First-principles data

HSE06@PBE predicts that Ga3AlO6 in Cm, No. 8 (ε_biax = -1.5% in the (001) plane) has a computed Eg of 4.61 eV. Experimentally, Al0.5Ga1.5O3 (alloy, monoclinic beta, C2/m) has a band gap of 5.15 eV (film, XPS energy loss onset).
HSE06+D3(BJ) gives Na4SeSO8 in F222, No. 22 ([100] axis strained uniaxially by -2.4%) a computed Eg of 5.98 eV.